Simulation summary

Bi2ScSbS3Te3 [Cm]
functional: PET-OMat-S+D3(BJ) (machine-learned potential)
enthalpy of formation: -0.61 eV/atom

GeSi [Pnma, No. 62]
functional: HSEsol
remark: doubtful: the step to a band edge, which was taken from another method's bands, may not hold here
calculated Eg^dir: 0.846 eV

Al₂Ga₂InO₁₂Sc₃ [R3, No. 146]
functional: MACE-MPA-0+D3(BJ) (machine-learned potential)
bulk elastic modulus: 176 GPa

ScGaO3 [P63/mmc]
functional: MACE-MPA-0 (machine-learned potential)
atomic volume: 11.4 Å³/atom

MoCoSi [F-43m], (110) surface, 5.9 Å film
functional: PBE
average distance from each atom to its closest neighbor: 2.327 Å
film thickness t from the outermost nuclear positions: 4.049 Å
shortest nearest-neighbor distance: 2.255 Å

Ba₃HfO₉Ti₂ [Pmm2, No. 25], lead atom occupying a barium lattice site (Pb_{Ba}) (site 1 of 2), 1/6 substitution
functional: PBE
unit cell dimension a: 4.082 Å
lattice parameter b: 12.13 Å
c: 4.203 Å
average distance from the dopant site to its 12 nearest neighbors: 2.949 Å
relative variation of the volume per atom: -0.057 %

Cu2InGaO4 [P-3m1]
functional: PBE+U
remark: doubtful
hole effective mass mh* harmonically averaged over directions: 2.128 m_0

hexagonal gadolinium(III) oxide [P-3m1, No. 164], (0001) surface, 17.5 Å thick layer
functional: PBEsol
EA: 2.85 eV
measured: Gd2O3 (Ia-3): electron affinity = 2.5 eV

HfZr4O10 [I4/m]
functional: PBEsol
atomic volume: 10.8 Å³/atom

AlIn₂N₄Sc [P2/m, No. 10]
functional: PBEsol
hole effective mass mh* harmonically averaged over directions: 0.450 m_0
shear modulus (VRH average): 117.7 GPa
VRH Young's modulus: 295.9 GPa
polycrystalline Poisson's ratio ν (Hill average): 0.257
speed of sound (longitudinal, polycrystalline): 7.373 km s⁻¹
aggregate shear-wave velocity VS: 4.216 km s⁻¹

MoS₄W [Pmmn, No. 59], isolated sheet, layer number N = 1
functional: r2SCAN+D3(BJ)
EA: 4.17 eV

tetragonal WSi2 [I4/mmm], As substituting for Si, 1 in 18
functional: PBEsol
remark: doubtful: it includes the strain energy of another functional's geometry
energy of substitution: 1.32 eV

O₄TiV [I-4m2, No. 119], (100) surface, 5.7 Å thick layer
functional: PBE
average distance from each atom to its closest neighbor: 1.846 Å
film thickness t from the outermost nuclear positions: 4.584 Å
shortest nearest-neighbor distance: 1.745 Å

Sn3V2O8 [C2], sheet, 3 layers
functional: LDA+U
EA: 3.61 eV

CaO₁₄Sn₃Ta₄ [R-3m, No. 166]
functional: SevenNet-0 (machine-learned potential)
enthalpy of formation: -2.46 eV/atom

CuGeLa [P6₃/mmc, No. 194]
functional: PBE
remark: doubtful
near-Fermi-level density of states (DOS, window half-width ≈ 0.2 eV): 0.264 states/eV per atom

titania [Pnma, No. 62], (001) surface, 9.0 Å thick layer
functional: PBEsol
calculated Eg^dir: 2.842 eV
measured: bulk TiO2 (anatase, I41/amd): smallest direct gap = 3.5 eV

Cu₃Ni [Pmmm, No. 47], (110) surface, 4.2 Å thick layer
functional: PBE
average distance from each atom to its closest neighbor: 2.471 Å
film thickness t from the outermost nuclear positions: 2.107 Å
shortest nearest-neighbor distance: 2.372 Å

SiSn [F-43m], (110) surface, 12.7 Å film, hydrogen-capped
functional: LAK
IP: 4.71 eV

As₄GaIn₄P [Imm2, No. 44], (010) surface, 4.2 Å thick layer
functional: PBEsol
IP: 5.03 eV

Al₅GaN₆ [P31m, No. 157]
functional: PBEsol
enthalpy of formation: -1.35 eV/atom

O₈Ti₃Zr [C222, No. 21], indium atom occupying a titanium lattice site (In_{Ti}) (site 1 of 2), 1/9 substitution
functional: PBE
total spin magnetic moment of the cell: 1 Bohr magnetons
highest spin moment of any atom: 0.561 Bohr magnetons

GeSn [R-3m, No. 166], (11-20) surface, hydrogen-terminated film, 4.3 Å thick
functional: LDA
remark: doubtful: it includes the strain energy of another functional's geometry
surface energy γ relative to the bulk crystal and gas-phase H₂: 0.273 J/m2

aluminium nitride [F-43m, No. 216]
functional: PBEsol
shear modulus (VRH average): 118.8 GPa
VRH Young's modulus: 297.7 GPa
stiffness matrix element C11: 286.3 GPa
stiffness matrix element C12: 157.5 GPa
stiffness matrix element C44: 179.0 GPa
polycrystalline Poisson's ratio ν (Hill average): 0.253
measured: AlN (P63mc): shear modulus = 135 GPa (isotropic average of measured elastic constants), Young's modulus = 345 GPa (bulk value), Poisson's ratio = 0.24 (ceramic)

Al₆LaY [P-6m2, No. 187]
functional: r²SCAN
near-Fermi-level density of states (DOS, window half-width ≈ 0.4 eV): 0.310 states/eV per atom

Hf₃S₈Zr [P2/m, No. 10], isolated sheet, layer number N = 1
functional: rev-vdW-DF2
EA: 5.40 eV

bismuth sulfide iodide [Pnma, No. 62], (010) surface, 6.2 Å thick layer
functional: PBEsol
calculated Eg^dir: 1.332 eV
measured: bulk BiSI (Pnma): smallest direct gap = 1.63 eV (room-temperature photoluminescence peak)

AgW₃ [Fm-3m, No. 225]
functional: revPBE
enthalpy of formation: 0.69 eV/atom

Al₂GaSb₃ [P3m1, No. 156], (11-20) surface, 8.8 Å thick layer
functional: PBE
EA: 4.00 eV

Al₂NP [P3m1, No. 156]
functional: PBE+D3(BJ)
enthalpy of formation: -0.75 eV/atom

C₂GeSi₂Sn [Imm2, No. 44], (100) surface, 6.2 Å thick layer
functional: PBEsol
vacuum work function: 4.74 eV

La2C2IBr [Cm], sheet, 1 layer
functional: PBE+D4
remark: doubtful: it includes the strain energy of another functional's geometry
enthalpy of formation: -1.16 eV/atom